According to B3PW91, Ga6P5As in P-4m2 has a calculated smallest direct gap of 2.656 eV. According to DFT-PBEsol, PtPd2Cu in P4/mmm has a bulk modulus of 216 GPa. At the SevenNet-l3i5 (machine-learned potential) level, VBaO2H in P4/mmm (remark: without LO-TO splitting) shows a highest zone-center phonon frequency of 470 cm⁻¹. At the DFT (LDA) level, PtPdTe2 in C2/m shows a density of states within about 0.4 eV of the Fermi level of 0.518 states/eV per atom. At the DFT-PBEsol level, BaSe3 in P-421m (0.5 GPa) shows a calculated band gap of 0.95 eV. Experimentally, BaSe3 (P-421m) at ambient pressure has a band gap of 1.6 eV (powder, optical absorption edge). According to r2SCAN+D3(BJ), FrKBrCl in P2/m has a formation energy of -2.17 eV per atom. At the HSE12s level, rock-salt ScSe in Fm-3m (+2% biaxial strain in the (001) plane) shows a volume of 20.7 Å³ per atom. Measurements on unstrained ScSe (Fm-3m) find a volume of 20.09 Å³/atom (diffraction). According to DFT-r2SCAN, GaFe3 in Immm has a longest distance from Fe to its first shell of neighbours of 3.073 Å. According to DFT-HSE06, Zn3AuCa2 in Cm (remark: doubtful: it includes the strain energy of another functional's geometry) has a formation energy of -0.41 eV per atom. According to HISS, BaLi2SiS4 in I-42m has a calculated band gap of 4.13 eV. According to r2SCAN+D3(BJ), F in I4/m (remark: doubtful) has a calculated smallest direct gap of 4.191 eV. According to DFT-r2SCAN, Bi2IrLiO6 in R3 has a lattice constant a of 5.601 Å, a lattice constant c of 13.94 Å, a density of 9.378 g/cm³, a mean distance to the nearest neighbour of 2.055 Å, a shortest distance from O to its first shell of neighbours of 1.978 Å and a longest distance from O to its first shell of neighbours of 2.030 Å. At the DFT-r2SCAN level, Sr2Pd3In in R-3m shows a density of 7.688 g/cm³, a mean distance to the nearest neighbour of 2.915 Å, a lattice constant a of 5.891 Å, a lattice constant c of 13.14 Å and a mean distance from the Sr site to its 16 nearest neighbours of 3.390 Å. At the DFT-PBEsol level, Sc2GeTe4 in C2/m shows a formation energy of -0.87 eV per atom. At the DFT-PBEsol level, cubic BaZrO3 in Pm-3m (-2% uniaxial strain along [001]) (remark: without LO-TO splitting) shows a highest zone-center phonon frequency of 568 cm⁻¹. When unstrained BaZrO3 (cubic perovskite, Pm-3m) is measured, the highest zone-centre phonon is 520 cm⁻¹ (ceramic, IR spectroscopy). According to B3LYP+SOC, CdRb2F2I2 in I4/mmm (remark: doubtful: it relaxed to a cell whose proportions differ from the given one's by over 8%) has a calculated band gap of 3.74 eV.